At the HSEsol level, tetragonal Ta2TiNb12 [I4/m] shows a theoretical band gap of 0.00 eV.

According to HSE03, layered LiCrO2 [R-3m] (+1.6% uniaxial strain along [0001], other dimensions held) (remark: not the ground state) has a theoretical band gap of 3.84 eV.

At the HISS level, tetragonal Au5Zn4Ge [P4/mmm] (at a pressure of 4 GPa) shows a theoretical band gap of 0.00 eV.

According to DD-r2SCANH, triclinic CsRbBi2O5 [P1] has a theoretical band gap of 2.88 eV.

According to HSEsol, C2H4Sb4 [P21/c] has a theoretical band gap of 0.00 eV.

According to LDA, TaNbWMo [P4mm] has a theoretical band gap of 0.00 eV.

According to HSE06, tetragonal AgSc4AlSe8 [P-42m] has a theoretical band gap of 2.61 eV.

At the r²SCAN level, rhombohedral Y3Se2 [R-3m] shows a theoretical band gap of 0.00 eV.

According to r²SCAN, cubic ScF3 (scandium fluoride) [Pm-3m] has a theoretical band gap of 7.24 eV.

At the optPBE-vdW level, rhombohedral Ir3Pb4 [R-3m] shows a theoretical band gap of 0.00 eV.

At the SCAN level, hexagonal InBi2 [P6/mmm] (under uniaxial strain of +0.8% in the [1-100] direction) shows a theoretical band gap of 0.00 eV.

At the HSE06 level, tetragonal BeZn3Te4 [I-42m] shows a theoretical band gap of 2.66 eV.

At the LAK level, rhombohedral Ag2MnSeO6 [R3] (same cell size and shape as Ag2MnTeO6) shows a theoretical band gap of 0.81 eV.

Measurements on unstrained SrTiO3 (perovskite, I4/mcm) find a band gap of 3.22 eV (single crystal, 8 K, photoluminescence). According to LAK, tetragonal strontium titanate ((001)-plane biaxial strain: -3%, cell clamped out of plane) has a theoretical band gap of 2.86 eV.

At the PBEsol level, rhombohedral CsBr3 (cesium tribromide) [R-3m] shows a theoretical band gap of 2.11 eV.

According to DD-PBE0, tetragonal Cd2TeSO8 [P-4m2] (at a pressure of 0.5 GPa) (remark: doubtful: the cell may not be fully relaxed) has a theoretical band gap of 6.72 eV.